Computed values

Crystal  Symmetry  Case  experiment  Theory  Result
Pd21Ge8  I41/a  -  -  DFT (r2SCAN)  mean formation energy of a set of vacancies 0.83 eV
ZrTi3N4  Cmmm  -  -  DFT (PBEsol)  shear elastic modulus 183 GPa; E 453 GPa
CaBeSi2N4  I-4  -  -  DFT (r2SCAN)  mass per unit volume 3.24 g/cm³; energy above the convex hull of competing phases 279 meV per atom; crystal binding energy relative to isolated atoms 5.44 eV/atom
CaCoPt2Si2(221)  Cmmm  -  -  DFT (r2SCAN)  adsorption energy of the undissociated H2S molecule with the r²SCAN meta-GGA -0.80 eV
Mn2Al2As  C2/m  -  -  DFT (r2SCAN)  largest local moment 3.06 μB; μ_0M_s 0.00 T; Fermi-level spin polarization magnitude 0.00 %; FM stabilisation energy against the most favourable competing order -88 meV per magnetic atom
CaAgBi  P6_3mc  -  -  HSE06 with spin-orbit coupling  calculated Eg 0.00 eV
Zn2GeSiP4  I-4  -  -  G0W0 with spin-orbit coupling  calculated Eg 2.05 eV
Cd4BeTe5(11-20)  R3m  -  -  DFT (r2SCAN)  surface energy σ 0.20 J/m^2
Ba3BP3O12  Ibca  -  -  DFT (r2SCAN)  shear elastic modulus 29 GPa; E 75 GPa
Cu2BeSnS4  I-42m  -  -  r2SCAN+rVV10  mass per unit volume 4.39 g/cm³; energy above the convex hull of competing phases 25 meV per atom; crystal binding energy relative to isolated atoms 4.11 eV/atom
Zr3BiTe  P2_1/m  -  -  r2SCAN+rVV10  bulk modulus K 78 GPa
Bi2SbSe3  P-3m1  -  -  DFT (r2SCAN)  enthalpy of formation -0.36 eV/atom
Co2Ta9S6  P-62m  -  -  DFT (r2SCAN)  shear elastic modulus 63 GPa; E 165 GPa
ScNi5(11-20)  P6/mmm  -  -  DFT (r2SCAN)  surface energy σ 2.18 J/m^2
Mg2NbN3  P2_1/c  -  -  DFT (r2SCAN)  shear elastic modulus 133 GPa; E 316 GPa
PrAu2In  Fm-3m  -  volume 21.95 Å³/atom (diffraction)  DFT (PBEsol)  atomic volume 21.9 Å³/atom
B2 IrGa  -  -  volume 13.55 Å³/atom (diffraction)  DFT (r2SCAN)  atomic volume 13.9 Å³/atom
γ-Mg2GeO4  -  -  -  r2SCAN+rVV10  enthalpy of formation -2.63 eV/atom
TlGaSe2  I4/mcm  -  density 6.72 g/cm³ (TlSe type, high-pressure form II, directly measured density)  r2SCAN+rVV10  mass per unit volume 6.94 g/cm³; energy above the convex hull of competing phases -81 meV per atom; crystal binding energy relative to isolated atoms 3.37 eV/atom
Hf2ReAg  Fm-3m  (110) surface, slab: large  -  the study of adsorption in BEEF-vdW (on RPBE's structures)  BEEF-vdW ensemble uncertainty in the H adsorption energy 0.05 eV; BEEF-vdW ensemble standard deviation of the OH adsorption energy 0.23 eV; BEEF-vdW ensemble uncertainty in the adsorption energy difference between H and OH 0.24 eV
PrMg8Zn4(112)  I4/mmm  -  -  DFT (r2SCAN)  surface energy σ 0.99 J/m^2
Ta2W3Mo4  P-3m1  -  -  DFT (r2SCAN)  mean specific surface energy of the Wulff polyhedron 3.28 J/m^2; percentage area of the main crystallographic form in the equilibrium habit 33 %; flatness of the Wulff construction 1; crystal elongation from the Wulff construction 1.04; degree of sphericity of the equilibrium crystal habit 0.96; energy of formation of a 5 nm nanocrystal 0.345 eV/atom
GeSb12O20  I23  -  -  DFT (r2SCAN)  atomic volume 15.0 Å³/atom
VNi47Ge16  I4/mmm  -  -  DFT (r2SCAN)  largest local moment 1.13 μB; μ_0M_s 0.06 T; Fermi-level spin polarization magnitude 7 %; FM stabilisation energy against the most favourable competing order 5 meV per magnetic atom